With DFT (PBE), we obtain for RuSc [R$\bar{3}$m] a volume of 16.6 Å³/atom. Measurements on RuSc (Pm-3m) find a volume of 16.43 Å³/atom (diffraction).
With r2SCAN meta-GGA, we obtain for Al$_5$InAs$_6$ [Pmm2] a volume of 23.7 Å³/atom.
Calculations on ZrSiC$_2$ [Cm] with r2SCAN+rVV10 yield a volume of 12.9 Å³/atom.
With DFT (PBE), we obtain for Al$_8$In$_2$ScYN$_{12}$ [Cm] a volume of 12.2 Å³/atom.
With DFT-LDA, we obtain for A15 Nb$_3$Ge a volume of 16.2 Å³/atom. In the lab, it shows a volume of 17.25 Å³/atom (diffraction).
Calculations on CdCl2-type CdBr$_2$ [R$\bar{3}$m] with CHGNet 0.3.0+D3(BJ) (machine-learned potential) yield a volume of 29.6 Å³/atom.
With DFT (PBE), we obtain for Ti [Cmcm] a volume of 17.3 Å³/atom. Experimentally, Ti (P63/mmc) has a volume of 17.66 Å³/atom (diffraction).
Calculations on InAg$_3$ [P$\bar{3}$m1] with r2SCAN meta-GGA yield a volume of 18.9 Å³/atom. When InAg3 (Pm-3m) is measured, the volume is 17.79 Å³/atom (diffraction).
Calculations on double perovskite AgCs$_2$SbCl$_6$ [Fm$\bar{3}$m] with PET-OMAD-S (machine-learned potential) yield a volume of 29.6 Å³/atom. As measured, it has a volume of 30.32 Å³/atom (213 K, diffraction).
Calculations on Si4Sn3Ge [P-43m] with PET-OMat-S (machine-learned potential) yield a volume of 26.4 Å³/atom.
With DFT (PBEsol), we obtain for bcc Fe a volume of 10.8 Å³/atom. In the lab, it shows a volume of 11.77 Å³/atom (300 K, diffraction).
With MACE-MPA-0+D3(BJ) (machine-learned potential), we obtain for ordered Sn$_{0.5}$Si$_{0.375}$Ge$_{0.125}$O$_2$ [Pmm2] a volume of 10.3 Å³/atom.